Simulation summary

We ran DFT (LDA) on orthorhombic BaCu2Se2 (under biaxial strain of +1.5% in the (001) plane) and found that its theoretical direct band gap is 0.597 eV. As measured, unstrained BaCu2Se2 (Pnma) has a band gap of 1.63 eV (diffuse reflectance).
When Co2NbGe2 (cobalt niobium germanide) in P4/mbm is calculated with MS1 (remark: doubtful), the electronic DOS in a window of about ±0.2 eV centered on the Fermi energy is 0.748 states/eV per atom.